{"compound": "Ni4SnGe3", "space_group": "P21/m", "system": "(103)-oriented surface, nonmagnetic calculation", "method": "r2SCAN", "surface formation energy [J/m^2]": 1.35}
{"compound": "LiMoN2", "space_group": "P63/mmc", "method": "r2SCAN", "calculated energy band gap [eV]": 0.00}
{"compound": "CaBi7Zr6O23(OH)", "space_group": "P1", "system": "nonmagnetic calculation", "method": "r2SCAN", "average volume per atom [Å^3/atom]": 14.3}
{"compound": "HfSeI", "space_group": "P42/mmc", "system": "(100)-oriented surface", "method": "r2SCAN", "DFT-r2SCAN adsorption energy of atomic hydrogen [eV]": -0.09}
{"compound": "LaPd3Pt2", "space_group": "P6/mmm", "system": "(21-30)-oriented surface", "method": "r2SCAN", "work function Φ [eV]": 4.01}
{"compound": "GaAlBi2", "space_group": "I-42d", "method": "r2SCAN+rVV10", "ρ [g/cm³]": 6.73, "cohesive energy Ec [eV atom⁻¹]": 2.95, "N(EF) [per eV per atom]": 0.00}
{"compound": "Zr7Pd16TlGa8", "space_group": "Fm-3m", "method": "PBEsol", "ρ [g/cm³]": 9.94, "energy relative to the most stable decomposition products [meV per atom]": 90, "N(EF) [per eV per atom]": 0.63}
{"compound": "YTa3O9", "space_group": "P21/m", "method": "LDA", "average volume per atom [Å^3/atom]": 11.9}
{"compound": "GdIn", "space_group": "P4/mmm", "system": "(110) surface", "method": "RPBE", "DFT-RPBE adsorption energy E_ads of H [eV]": -0.31, "OH adsorption energy (RPBE) [eV]": -1.35, "RPBE adsorption energy of H relative to that of OH [eV]": 1.04}
{"compound": "AgZn3GaSe5", "space_group": "P1", "method": "HSE06", "calculated energy band gap [eV]": 1.96}
{"compound": "Zr6C5O", "space_group": "C2/m", "method": "r2SCAN", "net spin moment [Bohr magnetons per atom]": 0.00}
{"compound": "Cd2GeAs4", "space_group": "Pnma", "system": "carbon at an interstitial site", "method": "r2SCAN, against HSE06's band edges", "acceptor energy level EA measured from the top of the valence band [eV]": 0.33, "min(ET − EV, EC − ET) for the deepest defect level [eV]": 0.33}
{"compound": "Sr2LaGaO5", "space_group": "Pna21", "method": "the study of doping limits (r2SCAN, against HSE06's band edges)", "p-type pinning level E_pin − E_VBM [eV]": 1.44, "E_CBM − E_pin for n-type doping [eV]": 2.11}
{"compound": "hexagonal WC", "system": "neutral carbon vacancy", "method": "r2SCAN", "vacancy formation energy of the most electronegative element [eV]": 2.61, "change in net magnetic moment per vacancy [μB]": 0.00}
{"compound": "wolframite-type ScTaO4", "space_group": "P2/c", "system": "Mg on Sc's site", "method": "the study of a defect (r2SCAN, against HSE06's band edges, with one trapped carrier's self-interaction removed)", "defect formation energy at mid-gap under the most favorable growth conditions [eV]": -0.27}
{"compound": "LaCoSb2", "space_group": "P4/nmm", "method": "r2SCAN", "B0 [GPa]": 70}
{"compound": "Zr4N3", "space_group": "C2/m", "system": "carbon at an interstitial site", "method": "r2SCAN", "interstitial carbon binding energy [eV]": 2.04, "relaxation volume Ω_rel of an interstitial carbon atom [Å³]": 1.8, "C-induced change in net cell magnetic moment (one atom added) [μB]": 0.00}
{"compound": "Be8GeSi8Sb15", "space_group": "C2", "method": "HSEsol", "average volume per atom [Å^3/atom]": 23.5}
{"compound": "PdO2", "space_group": "Pnnm", "method": "r2SCAN", "shear modulus μ [GPa]": 93, "elastic modulus [GPa]": 243}
{"compound": "LiPdSn2", "space_group": "R3m", "method": "r2SCAN+rVV10", "average volume per atom [Å^3/atom]": 21.0}
{"compound": "SrGa4", "space_group": "I4/mmm", "method": "r2SCAN", "ρ [g/cm³]": 5.81, "energy relative to the most stable decomposition products [meV per atom]": -52, "cohesive energy Ec [eV atom⁻¹]": 3.11, "N(EF) [per eV per atom]": 0.19}
{"compound": "Zr2Al3C4", "space_group": "P63/mmc", "method": "PBEsol", "calculated energy band gap [eV]": 0.00}
{"compound": "chalcopyrite CuGaS2", "space_group": "I-42d", "expt.": "volume 18.75 Å³/atom (diffraction)", "method": "r2SCAN+rVV10", "average volume per atom [Å^3/atom]": 18.4}
{"compound": "FeSbTe", "space_group": "P21/c", "system": "nonmagnetic calculation", "method": "r2SCAN", "formation enthalpy [eV atom⁻¹]": 0.02}